Simulation summary

| Compound | Symmetry | System | Method | Remark | Result | experimental value |
|---|---|---|---|---|---|---|
| MgZn2Se3 | Cc | - | the study of doping limits (r2SCAN, against HSE06's band edges) | - | n-type doping limit below the conduction-band bottom -0.109 eV; p-type doping limit above the valence-band top -0.15 eV | - |
| YZr5N6 | C2/m | - | DFT-PBEsol | - | volume 12.1 Å³/atom | - |
| InGa2As3 | Cc | interstitial H | DFT-r2SCAN | may include the filling of a band | binding energy of one added H atom -1.88 eV | - |
| Ba2ZnSb2 | Ibam | - | DFT-HSE06 | - | computed band gap 0.82 eV | - |
| Er3CuSiS7 | P63 | (10-10)-oriented surface, atoms: as cut | r2SCAN+rVV10 | 4f levels left out | semilocal ionisation energy 5.59 eV; semilocal electron affinity 3.46 eV | - |
| TaON | I41md | - | DD-r2SCANH with spin-orbit coupling | - | computed band gap 2.92 eV | TaON (P21/c): band gap = 2.25 eV (powder, optical) |
| CeAl4 | I4/mmm | - | DFT-r2SCAN | - | shear modulus 30 GPa; Young's modulus 80 GPa | - |
| Ga4SnO8 | C2/m | - | DD-RSH-CAM with spin-orbit coupling | - | computed band gap 5.69 eV | - |
| Ge3N4 | P31c | (21-30) surface | r2SCAN+rVV10 | may be polar | surface energy 2.36 J/m2 | - |
| La7YAg8O16 | R-3m | - | B3LYP | - | density 5.74 g/cm³; energy above competing phases 8 meV/atom | - |
| SiS2 | P63mc | - | r2SCAN+rVV10 | - | net moment 0.00 μB/atom | - |
| GaGeTe | R-3m | - | r2SCAN+D4 | - | energy of formation 0.08 eV/atom | - |
| SrMg5Cu2 | Immm | - | DFT-r2SCAN | - | energy of formation -0.06 eV/atom | - |
| orthorhombic ZnGeN2 | - | - | DFT-r2SCAN | - | energy of formation -0.32 eV/atom | - |
| Au2(SeO3)2(SeO4) | Cmc21 | - | r2SCAN+D4 | - | net moment 0.00 μB/atom | - |
| In6WO12 | R-3 | - | DFT-r2SCAN | - | bulk modulus 174 GPa | - |